formula & symmetry & functional & average volume per atom [Å3/atom] & measured \\
\hline
Ba8GeMo7O32 & P2 & r2SCAN+U & 16.8 & - \\
BBe$_2$CuS$_4$ & Pmn2$_1$ & r2SCAN & 14.3 & - \\
InVO$_4$ (indium orthovanadate) & Pnma & r2SCAN+rVV10 & 13.5 & InVO4 (Cmcm): volume = 13.53 Å³/atom (diffraction) \\
LiSiSm & P-62m & vdW-DF-cx & 20.7 & - \\
Ga2TaSbO8 & P2/c & r2SCAN & 11.8 & - \\
TaB (tantalum monoboride) & I4$_1$/amd & r2SCAN & 11.2 & TaB (Cmcm): volume = 11.21 Å³/atom (diffraction) \\
Hf3Si2 & P4/mbm & r2SCAN & 17.9 & - \\
Al$_4$K$_2$Si$_4$Sr & I4/mmm & r2SCAN+rVV10 & 22.6 & - \\
In$_2$SiTeZr & P4/nmm & r2SCAN+rVV10 & 23.2 & - \\
LuO$_6$V$_2$ & P-1 & r2SCAN+U & 11.7 & - \\
CsAgUSe3 & Cmcm & r2SCAN+rVV10 & 30.1 & volume = 29.85 Å³/atom (153 K, diffraction) \\
CrO$_6$ScV$_2$ & R3 & HSE06 & 10.3 & - \\
L10 IrTa & - & r2SCAN & 15.8 & IrTa (Pmma): volume = 15.47 Å³/atom (diffraction) \\
Hf$_3$N$_8$Sc$_4$W & R-3m & PBEsol & 11.0 & - \\
Nd$_2$O$_3$ (neodymium sesquioxide) & R-3 & r2SCAN & 17.3 & Nd2O3 (P321): volume = 15.35 Å³/atom (diffraction) \\
La2In3Bi3 & Pmmm & r2SCAN+rVV10 & 28.9 & - \\
Ga$_8$Ge & Fmmm & r2SCAN & 18.1 & - \\
LaO$_6$Ta$_2$ & C2/m & r2SCAN & 14.2 & - \\
CORe$_3$ & P-3m1 & r2SCAN & 11.9 & - \\
N$_3$Pa$_2$Zr & P6$_3$/mmc & r2SCAN & 14.1 & - \\
BaHNaO$_2$ & P2$_1$ & r2SCAN+rVV10 & 14.7 & - \\
KLi$_2$NbO$_{12}$Si$_4$ & C2 & r2SCAN & 11.8 & - \\
InMo$_3$O$_6$ & Cm & r2SCAN & 15.2 & - \\
C$_5$Ti$_6$ & C2/m & r2SCAN & 11.1 & - \\
F$_{10}$K$_9$Rb$_3$SiTe$_3$ & R32 & HSE06 & 24.4 & - \\
Ag$_6$As$_6$GdO$_{24}$RbSr$_4$ & P-1 & r2SCAN & 15.2 & - \\
Ba3In2O5Cl2 & I4/mmm & r2SCAN+rVV10 & 18.6 & volume = 18.64 Å³/atom (diffraction) \\
GeO$_6$Si$_2$ & Pbcn & r2SCAN & 10.7 & - \\
As$_2$BeFe$_4$ & I4/mcm & r2SCAN & 12.7 & - \\
CdTa27WSi8N40 & P3m1 & r2SCAN & 10.9 & - \\
BiLaO$_9$W$_2$ & C2/c & r2SCAN & 17.1 & - \\
Mo$_8$N$_5$ & P-4m2 & r2SCAN & 11.5 & - \\